Simulation summary

- SrMn4O5 in C2: r2SCAN+U maximum atomic magnetic moment μ_max 4.01 Bohr magnetons, volume magnetization μ_0M 0.41 T, E(lowest non-FM order) − E(FM) -132 meV per magnetic atom
- CuMn2O4 in R-3m: DFT (r2SCAN) maximum atomic magnetic moment μ_max 3.72 Bohr magnetons, volume magnetization μ_0M 0.40 T, modulus of the electron spin polarization P(E_F) 8 %, E(lowest non-FM order) − E(FM) -28 meV per magnetic atom
- Sc3MgNi2Si4 in Cm: DFT (r2SCAN) maximum atomic magnetic moment μ_max 0.07 Bohr magnetons, volume magnetization μ_0M 0.02 T, modulus of the electron spin polarization P(E_F) 26 %, E(lowest non-FM order) − E(FM) 1 meV per magnetic atom
- double perovskite Ca2CoTeO6: r2SCAN+U maximum atomic magnetic moment μ_max 2.62 Bohr magnetons, volume magnetization μ_0M 0.00 T, E(lowest non-FM order) − E(FM) -4 meV per magnetic atom; vs measured: ordered moment 2.37 μB (for Co, at 2.2 K, by neutron diffraction, on a powder)
- FeS2O6F2 in P-1: r2SCAN+U maximum atomic magnetic moment μ_max 3.51 Bohr magnetons, volume magnetization μ_0M 0.30 T, E(lowest non-FM order) − E(FM) 0.0 meV per magnetic atom
- K4Os2TaNbO12 in I41/amd: HSE06+D3 maximum atomic magnetic moment μ_max 1.29 Bohr magnetons, volume magnetization μ_0M 0.00 T, E(lowest non-FM order) − E(FM) -185 meV per magnetic atom
- CePdP in P63/mmc: DFT (r2SCAN) maximum atomic magnetic moment μ_max 0.99 Bohr magnetons, volume magnetization μ_0M 0.00 T, modulus of the electron spin polarization P(E_F) 0.0 %, E(lowest non-FM order) − E(FM) -2 meV per magnetic atom
- CdInCrS4 in Imma: DFT (r2SCAN) maximum atomic magnetic moment μ_max 2.79 Bohr magnetons, volume magnetization μ_0M 0.00 T, E(lowest non-FM order) − E(FM) -9 meV per magnetic atom
- TaCrGe in P-62m: DFT (r2SCAN) maximum atomic magnetic moment μ_max 2.49 Bohr magnetons, volume magnetization μ_0M 0.59 T, modulus of the electron spin polarization P(E_F) 54 %
- K2NiPdF6 in C2/m: r2SCAN+U (remark: the magnetic order is undecided) maximum atomic magnetic moment μ_max 1.69 Bohr magnetons, volume magnetization μ_0M 0.08 T
- WFeB in Pnma: DFT (r2SCAN) maximum atomic magnetic moment μ_max 2.00 Bohr magnetons, volume magnetization μ_0M 0.00 T, modulus of the electron spin polarization P(E_F) 0.0 %, E(lowest non-FM order) − E(FM) -65 meV per magnetic atom; vs measured: ordered moment 0.8 μB (for Fe, 8 K, neutron powder diffraction)
- Ba2AgCoS4 in P21/m: r2SCAN+rVV10 maximum atomic magnetic moment μ_max 2.13 Bohr magnetons, volume magnetization μ_0M 0.00 T, modulus of the electron spin polarization P(E_F) 0.0 %, E(lowest non-FM order) − E(FM) -22 meV per magnetic atom
- Li2ZrV2O5 in C2/m: DFT (r2SCAN) maximum atomic magnetic moment μ_max 1.95 Bohr magnetons, volume magnetization μ_0M 0.00 T, E(lowest non-FM order) − E(FM) -299 meV per magnetic atom
- Mg2SnVO6 in P1: r2SCAN+U (remark: the magnetic order is undecided) maximum atomic magnetic moment μ_max 0.77 Bohr magnetons, volume magnetization μ_0M 0.11 T, E(lowest non-FM order) − E(FM) 0.0 meV per magnetic atom
- NiMnTe2 in P-3m1: DFT (r2SCAN) maximum atomic magnetic moment μ_max 4.22 Bohr magnetons, volume magnetization μ_0M 0.40 T, modulus of the electron spin polarization P(E_F) 91 %, E(lowest non-FM order) − E(FM) 65 meV per magnetic atom
- YCo4Ga in Cmmm: DFT (r2SCAN) maximum atomic magnetic moment μ_max 1.87 Bohr magnetons, volume magnetization μ_0M 0.00 T, modulus of the electron spin polarization P(E_F) 0.0 %, E(lowest non-FM order) − E(FM) -23 meV per magnetic atom; vs measured: YCo4Ga (alloy, P6/mmm): saturation moment per atom 0.7167 μB (4 K, magnetisation to 9 T); YCo4Ga (alloy, P6/mmm): ordered moment 1.6 μB (for Co, 2 K, powder neutron diffraction)
- TlCr(SO4)2 in P-3m1: DFT (r2SCAN) maximum atomic magnetic moment μ_max 2.38 Bohr magnetons, volume magnetization μ_0M 0.00 T, E(lowest non-FM order) − E(FM) -14.7 meV per magnetic atom
- LaTcO2N in Pnma: DFT (r2SCAN) maximum atomic magnetic moment μ_max 1.32 Bohr magnetons, volume magnetization μ_0M 0.00 T, E(lowest non-FM order) − E(FM) -158 meV per magnetic atom
- monoclinic lanthanum nickel manganite: DFT (r2SCAN) maximum atomic magnetic moment μ_max 2.63 Bohr magnetons, volume magnetization μ_0M 0.50 T, E(lowest non-FM order) − E(FM) 10 meV per magnetic atom; vs measured: saturation moment per atom 0.45 μB (cation-ordered double perovskite, powder, 5 K, magnetometry); La2NiMnO6 (double perovskite): ordered moment 3 μB (ceramic, for Mn, neutron diffraction)
- NbVI6 in P-31m: r2SCAN+rVV10 (remark: the magnetic order is undecided) maximum atomic magnetic moment μ_max 2.45 Bohr magnetons, volume magnetization μ_0M 0.00 T, E(lowest non-FM order) − E(FM) -1 meV per magnetic atom
- La2AgHg3 in P6/mmm: DFT (r2SCAN) maximum atomic magnetic moment μ_max 0.08 Bohr magnetons, volume magnetization μ_0M 0.01 T, modulus of the electron spin polarization P(E_F) 19 %, E(lowest non-FM order) − E(FM) 2.8 meV per magnetic atom
- Tb7OsPt in Cc: DFT (r2SCAN) (remark: 4f moments left out) maximum atomic magnetic moment μ_max 0.22 Bohr magnetons, volume magnetization μ_0M 0.05 T, modulus of the electron spin polarization P(E_F) 10 %
- Sr5Sb3 in P63/mcm: DFT (PBE) maximum atomic magnetic moment μ_max 0.05 Bohr magnetons, volume magnetization μ_0M 0.03 T, modulus of the electron spin polarization P(E_F) 2 %, E(lowest non-FM order) − E(FM) 16 meV per magnetic atom
- FeZrO3F2 in C2/c: DFT (r2SCAN) maximum atomic magnetic moment μ_max 3.02 Bohr magnetons, volume magnetization μ_0M 0.00 T, E(lowest non-FM order) − E(FM) -43 meV per magnetic atom
- Ca2FePdO4 in I4/mmm: DFT (r2SCAN) maximum atomic magnetic moment μ_max 3.08 Bohr magnetons, volume magnetization μ_0M 0.00 T
- KRu(PO4)2 in C2/m: DFT (r2SCAN) maximum atomic magnetic moment μ_max 1.46 Bohr magnetons, volume magnetization μ_0M 0.00 T, E(lowest non-FM order) − E(FM) -63.7 meV per magnetic atom
- Zr4Co2Cd2In3 in P2/m: DFT (r2SCAN) maximum atomic magnetic moment μ_max 0.97 Bohr magnetons, volume magnetization μ_0M 0.00 T, modulus of the electron spin polarization P(E_F) 0.0 %, E(lowest non-FM order) − E(FM) -16 meV per magnetic atom
- NiV2Br6 in Pnnm: r2SCAN+rVV10 maximum atomic magnetic moment μ_max 2.47 Bohr magnetons, volume magnetization μ_0M 0.22 T, E(lowest non-FM order) − E(FM) -65.3 meV per magnetic atom
- K2OsF6 in P-3m1: r2SCAN+rVV10 maximum atomic magnetic moment μ_max 1.03 Bohr magnetons, volume magnetization μ_0M 0.00 T, E(lowest non-FM order) − E(FM) -1 meV per magnetic atom
- LaCe2I2Br5 in I4/mmm: r2SCAN+U (remark: the magnetic order is undecided) maximum atomic magnetic moment μ_max 1.49 Bohr magnetons, volume magnetization μ_0M 0.14 T, modulus of the electron spin polarization P(E_F) 100 %, E(lowest non-FM order) − E(FM) -19 meV per magnetic atom
- GdRh3Si2 in P6/mmm: DFT (r2SCAN) maximum atomic magnetic moment μ_max 7.08 Bohr magnetons, volume magnetization μ_0M 0.86 T, modulus of the electron spin polarization P(E_F) 2 %, E(lowest non-FM order) − E(FM) 5 meV per magnetic atom
- MnTcO3 in Pnma: r2SCAN+U+rVV10 maximum atomic magnetic moment μ_max 4.16 Bohr magnetons, volume magnetization μ_0M 0.00 T, E(lowest non-FM order) − E(FM) -159 meV per magnetic atom